{"formula": "monoclinic Cu₃Sn₄", "sg": "C2/m", "case": "on the lattice of Au3Sn4", "xc": "HSE", "remark": "without LO-TO splitting", "ω_max(Γ) [cm-1]": 130}
{"formula": "Lu4Te3SeS3", "sg": "C2", "xc": "PET-OMAD-S+D3(BJ) (machine-learned potential)", "remark": "without LO-TO splitting", "ω_max(Γ) [cm-1]": 327}
{"formula": "ZrTe", "sg": "P-6m2", "case": "-1.5% uniaxial strain along [11-20]", "xc": "r²SCAN", "remark": "without LO-TO splitting", "ω_max(Γ) [cm-1]": 205}
{"formula": "SnBrI3", "sg": "P21", "case": "at 3 GPa", "xc": "PET-OMAD-S+D3(BJ) (machine-learned potential)", "remark": "without LO-TO splitting", "ω_max(Γ) [cm-1]": 263}
{"formula": "Pb2CdSnTe4", "sg": "P4mm", "xc": "PET-OMat-S (machine-learned potential)", "remark": "without LO-TO splitting", "ω_max(Γ) [cm-1]": 117}
{"formula": "triclinic SnGe₂S₅Te", "sg": "P1", "case": "on the lattice of Hf2SnS5Te", "xc": "r²SCAN+D3(BJ)", "remark": "without LO-TO splitting", "ω_max(Γ) [cm-1]": 332}
{"formula": "monoclinic La₆Te₄SO", "sg": "C2/m", "case": "at 4 GPa", "xc": "GGA-PBEsol", "remark": "without LO-TO splitting", "ω_max(Γ) [cm-1]": 301}
{"formula": "Y2ScInN4", "sg": "P4/mmm", "case": "+3% biaxial strain in the (001) plane, other dimensions held", "xc": "r²SCAN", "remark": "without LO-TO splitting", "ω_max(Γ) [cm-1]": 491}
{"formula": "Ga6PSb5", "sg": "P3m1", "xc": "GGA-PBEsol", "remark": "without LO-TO splitting", "ω_max(Γ) [cm-1]": 336}
{"formula": "chalcopyrite copper thiogallate", "case": "-2% uniaxial strain along [110]", "measured": "unstrained CuGaS2 (chalcopyrite, I-42d): highest zone-centre phonon = 372 cm⁻¹ (Raman spectroscopy)", "xc": "PET-OMat-S (machine-learned potential)", "remark": "without LO-TO splitting", "ω_max(Γ) [cm-1]": 347}
{"formula": "CsKYInCl6", "sg": "R3", "xc": "PET-MAD-S 1.6 (machine-learned potential)", "remark": "without LO-TO splitting", "ω_max(Γ) [cm-1]": 267}
{"formula": "ZrSn2Se6", "sg": "C2/m", "xc": "rVV10", "remark": "without LO-TO splitting", "ω_max(Γ) [cm-1]": 227}